[HSE12] tetragonal zirconium tantalum silicide (ZrTaSi) in No. 139, strained +3% in shear between [001] and [100]: lowest optical-branch frequency at the BZ center (negative for an imaginary mode) = 137.5 cm^-1
[PBEsol] tetragonal silver indium telluride (AgInTe2) in No. 115: lowest optical-branch frequency at the BZ center (negative for an imaginary mode) = 31.21 cm^-1, average κ_L at room temperature = 2.970 W/mK, κ_L along the c axis at room temperature = 2.789 W/mK, isotopically pure lattice thermal conductivity κ_pure at room temperature, averaged over x, y and z = 2.986 W/mK; vs measured: AgInTe2 (I-42d): thermal conductivity = 2.05 W/(m K) (polycrystal, 295 K, laser flash); AgInTe2 (chalcopyrite, I-42d): thermal conductivity = 0.015 W/(cm K)
[HSE12s] Si2S3O in C2, +1% biaxial strain in the (010) plane: lowest optical-branch frequency at the BZ center (negative for an imaginary mode) = 101.2 cm^-1
[SevenNet-0 (machine-learned potential)] cubic intermetallic TiCu2Zn in No. 216: lowest optical-branch frequency at the BZ center (negative for an imaginary mode) = 127.0 cm^-1
[PBEsol] CsNaSe in P-6m2: lowest optical-branch frequency at the BZ center (negative for an imaginary mode) = 54.82 cm^-1, relative permittivity ε_r (electronic contribution, averaged over directions) = 4.164, orientationally averaged refractive index in the long-wavelength limit = 2.041
[PBEsol] wurtzite-derived Zn2PN3, +2% strain applied along the [100] axis: lowest optical-branch frequency at the BZ center (negative for an imaginary mode) = 127.1 cm^-1, relative permittivity ε_r (electronic contribution, averaged over directions) = 5.477, orientationally averaged refractive index in the long-wavelength limit = 2.340
[AM05] tetragonal cesium magnesium hydride (Cs2MgH4) in No. 139, +0.8% strain applied along the [100] axis: lowest optical-branch frequency at the BZ center (negative for an imaginary mode) = 60.09 cm^-1
[rev-vdW-DF2] CaPdTe in P-6m2: lowest optical-branch frequency at the BZ center (negative for an imaginary mode) = 22.13 cm^-1
[PBEsol] orthorhombic RbH2I in No. 59 (remark: doubtful: two programs disagree under PBEsol): lowest optical-branch frequency at the BZ center (negative for an imaginary mode) = -98.20 cm^-1
[PBEsol] orthorhombic intermetallic Ti2MoAl3 in No. 65: lowest optical-branch frequency at the BZ center (negative for an imaginary mode) = 187.2 cm^-1, λ_ep = 0.397, electron mean free path (EMFP) at room temperature = 5.959 nm
[PBEsol] orthorhombic GaHBr in No. 71 (remark: doubtful): lowest optical-branch frequency at the BZ center (negative for an imaginary mode) = -113.7 cm^-1
[PBEsol] orthorhombic barium strontium cadmium chloride (BaSrCdCl6) in No. 44: lowest optical-branch frequency at the BZ center (negative for an imaginary mode) = -50.28 cm^-1, relative permittivity ε_r (electronic contribution, averaged over directions) = 3.456, orientationally averaged refractive index in the long-wavelength limit = 1.859
[r2SCAN] Hg3Zn4Se7 in R3: lowest optical-branch frequency at the BZ center (negative for an imaginary mode) = 29.06 cm^-1
[PBEsol] cubic strontium aluminum iron oxide (Sr6AlFeO2) in No. 225: lowest optical-branch frequency at the BZ center (negative for an imaginary mode) = -36.09 cm^-1
[r2SCAN+D3(BJ)] Ga3TeSe2 in Cm, +1% biaxial strain in the (001) plane, other dimensions held: lowest optical-branch frequency at the BZ center (negative for an imaginary mode) = 50.57 cm^-1
[SOGGA] cubic RbCs2PF6 in No. 225, using the Cs2RbAsF6 cell parameters: lowest optical-branch frequency at the BZ center (negative for an imaginary mode) = -164.3 cm^-1, relative permittivity ε_r (electronic contribution, averaged over directions) = 2.536, orientationally averaged refractive index in the long-wavelength limit = 1.593, n_e − n_o = 0.000
[r2SCAN] tetragonal CdAg2SiTe4 in No. 121: lowest optical-branch frequency at the BZ center (negative for an imaginary mode) = 28.55 cm^-1
[HSE06] Pb2AlNbO6 in I4/m: lowest optical-branch frequency at the BZ center (negative for an imaginary mode) = -29.36 cm^-1
[r2SCAN] L12 NbRu3 in Pm-3m, -1.6% biaxial strain in the (111) plane: lowest optical-branch frequency at the BZ center (negative for an imaginary mode) = 139.3 cm^-1
[GFN1-xTB (tight binding)] monoclinic Al4NP2As in No. 6, using the Ga4NP2As cell parameters: lowest optical-branch frequency at the BZ center (negative for an imaginary mode) = 74.50 cm^-1
[MACE-MPA-0 (machine-learned potential)] orthorhombic intermetallic Ti3Zn2Ga in No. 65: lowest optical-branch frequency at the BZ center (negative for an imaginary mode) = 126.4 cm^-1
[r2SCAN] tetragonal ordered Hf0.5Ti0.5O2 in No. 109, +1.2% strain applied along the [001] axis: lowest optical-branch frequency at the BZ center (negative for an imaginary mode) = 35.06 cm^-1
[PET-OMat-S (machine-learned potential)] tetragonal intermetallic Y4Ru3Pd in No. 123: lowest optical-branch frequency at the BZ center (negative for an imaginary mode) = 91.22 cm^-1
[HSE06] WNi3In2 in P4/mmm: lowest optical-branch frequency at the BZ center (negative for an imaginary mode) = 84.54 cm^-1